{"compound": "NaCl-type cesium fluoride", "system": "+2.25% biaxial strain in the (001) plane", "method": "WC", "atomic volume [Å³ per atom]": 27.6, "experimental value": "unstrained CsF (Fm-3m): volume = 27.11 Å³/atom (diffraction)"}
{"compound": "Mo₃Ge", "space_group": "P4/mmm", "method": "r²SCAN", "atomic volume [Å³ per atom]": 15.2}
{"compound": "LaScIn2N4", "space_group": "C2/m", "method": "GGA-PBEsol", "electron effective mass m* [m_0]": 0.22}
{"compound": "TiAuZn₂", "space_group": "Fm-3m", "method": "SCAN+rVV10", "formation energy [eV atom⁻¹]": -0.32}
{"compound": "AgCuIn₂Te₄", "space_group": "I-42m", "method": "LDA", "K0 [GPa]": 55}
{"compound": "KRhTe₂", "space_group": "P-3m1", "method": "HSE", "remark": "without LO-TO splitting", "ω_max(Γ) [cm⁻¹]": 210}
{"compound": "BaLaCu₂Sb₂", "space_group": "P-3m1", "method": "PET-MAD-S 1.6 (machine-learned potential)", "lowest ω_opt(Γ) (< 0 if imaginary) [cm⁻¹]": 67.89}
{"compound": "YGa4N5", "space_group": "I4/m", "system": "on the lattice of ScGa4N5", "method": "r²SCAN", "remark": "without LO-TO splitting", "ω_max(Γ) [cm⁻¹]": 732}
{"compound": "Ir₃NiSi₂", "space_group": "P-4m2", "method": "GGA-PBEsol", "formation energy [eV atom⁻¹]": -0.49}
{"compound": "Y4Au3Zn", "space_group": "P4/mmm", "method": "r2SCAN+SOC", "atomic volume [Å³ per atom]": 22.8}
{"compound": "RhAsSe", "space_group": "P2₁3", "method": "GGA-PBEsol", "arithmetic mean of the Voigt and Reuss shear moduli [GPa]": 89.37, "polycrystalline Young's modulus (Hill) [GPa]": 224.3, "C11 [GPa]": 311.6, "C12 [GPa]": 72.92, "C44 [GPa]": 73.54}
{"compound": "V₂CO", "space_group": "P4/mmm", "method": "GGA-PBEsol", "remark": "not the ground state", "lowest ω_opt(Γ) (< 0 if imaginary) [cm⁻¹]": -154.6}